At the PET-OMAD-S (machine-learned potential) level, Sc3BSn [Pm-3m, No. 221] shows a volume of 19.5 Å³/atom. Experiment gives Sc3BSn (Pm-3m) a volume of 19.10 Å³/atom (diffraction).

At the PBE+D3(BJ) level, MgGeN2 [P3m1, No. 156] ((0001) plane strained biaxially by -1%) shows a volume of 11.9 Å³/atom.

At the EAM (force field) level, AuAg3 [Cmmm, No. 65] (+1.5% axial strain in the [001] direction) shows a volume of 16.9 Å³/atom.

At the GFN1-xTB (tight binding) level, CoNi2Si6 [Immm, No. 71] shows a volume of 14.4 Å³/atom.

According to PET-OMat-S (machine-learned potential), CrMoN2 [P3m1] (-1.5% biaxial strain in the (0001) plane) has a volume of 9.0 Å³/atom.

According to MACE-MPA-0 (machine-learned potential), Ru3Co5 [Pmm2, No. 25] ((010) plane strained biaxially by -1.5%) has a volume of 11.9 Å³/atom.

According to PBE, NbAs [I41md, No. 109] has a volume of 17.7 Å³/atom. Experiment gives it a volume of 17.39 Å³/atom (diffraction).

According to MACE-MPA-0 (machine-learned potential), Li5ZrNAs2 [P4/mmm] has a volume of 15.2 Å³/atom.